Be3Al2Si3As8 (space group #81) | HSE06 | theoretical energy gap: 1.49 eV
ordered In0.5Al0.5Cl2 (space group #62) | HSEsol | theoretical energy gap: 4.75 eV
Zr7Pb3C4H4 (space group R-3m) | PBEsol | theoretical energy gap: 0.00 eV
Sr4LaAsSe4 (space group #139) | HSE06 | theoretical energy gap: 0.76 eV
ZnGa6Ge2S14 (space group C2) | HSE06 | theoretical energy gap: 2.84 eV
tin telluride (SnTe) (space group #63) | HSE06 | theoretical energy gap: 0.21 eV; vs experiment: SnTe (NaCl type, Fm-3m): band gap = 0.18 eV (300 K)
CdBe4Te5 (cadmium beryllium telluride) (space group #4) | an optimally tuned hybrid with spin-orbit coupling | theoretical energy gap: 2.90 eV
AlSbO4 (space group P2/c) | r²SCAN | theoretical energy gap: 3.08 eV
pyrochlore Lu2Ge2O7 (space group Fd-3m) | HSE06 | theoretical energy gap: 5.19 eV
SrLa4Al6O16 (space group Pm) | DD-r²SCANH with spin-orbit coupling | theoretical energy gap: 6.45 eV
lithium orthozirconate (Li4ZrO4) (space group #63) | G0W0 with spin-orbit coupling | theoretical energy gap: 7.08 eV
Na6Li6MgO7 (sodium lithium magnesium oxide) (space group #148) | HSE06 | theoretical energy gap: 3.98 eV
platinum(II) sulfate (PtSO4) (space group #84) | HSE06 | theoretical energy gap: 4.11 eV
NaNbN2 (sodium niobium nitride) (space group #166) | HSE06 | theoretical energy gap: 1.91 eV
Mg5Bi2Te2 (magnesium bismuth telluride) (space group #137) | HSE06 | theoretical energy gap: 1.28 eV
RbTlGaAlS4 (space group #15) | HSE06 | theoretical energy gap: 3.35 eV
germanium arsenide (GeAs) (space group #15) | HSE06 | theoretical energy gap: 1.78 eV; vs experiment: GeAs (monoclinic layered, C2/m): band gap = 0.8 eV (single crystal, 77 K, scanning tunnelling spectroscopy)
aluminum antimonide (AlSb) (space group #55) | HSE06 | theoretical energy gap: 1.57 eV; vs experiment: AlSb (zincblende, F-43m): band gap = 1.6 eV (0 K)
TlBi23Al8O48 (thallium bismuth aluminum oxide) (space group #1) | r²SCANh | theoretical energy gap: 3.25 eV
Al2Si34C35O (space group Amm2) | HSE06 | theoretical energy gap: 2.06 eV
Ni2MnO3 (nickel manganese oxide) (space group #225) | HSE06 | theoretical energy gap: 2.39 eV
rhombohedral samarium aluminate | HSE06 (remark: 4f levels left out) | theoretical energy gap: 6.24 eV
KNa13Ra7Ba14Hg7As14S14 (space group #143) | HSE06 | theoretical energy gap: 1.63 eV
Cs3BiTe3 (cesium bismuth telluride) (space group #198) | HSE06 | theoretical energy gap: 2.22 eV
Cu3Ta4O12 (copper tantalum oxide) (space group #71) | HSE06 | theoretical energy gap: 0.44 eV
Ga2GeO5 (space group #174) | HSE06 | theoretical energy gap: 4.13 eV
Zr8Ni9Si7 (space group Cm) | r²SCAN | theoretical energy gap: 0.00 eV
ScS (space group R3m) | r²SCAN | theoretical energy gap: 0.00 eV; vs experiment: ScS (Fm-3m): band gap = 0 eV (metallic, no gap)
gallium vanadate (GaVO4) (space group #82) | r²SCAN+U | theoretical energy gap: 3.82 eV
SnGeTeS (space group P63mc) | HSE06 | theoretical energy gap: 0.26 eV
lead zirconate (PbZrO3) (space group #62) | DD-RSH-CAM with spin-orbit coupling | theoretical energy gap: 3.82 eV
K2CuGaAs2 (space group Ibam) | HSE06 | theoretical energy gap: 1.45 eV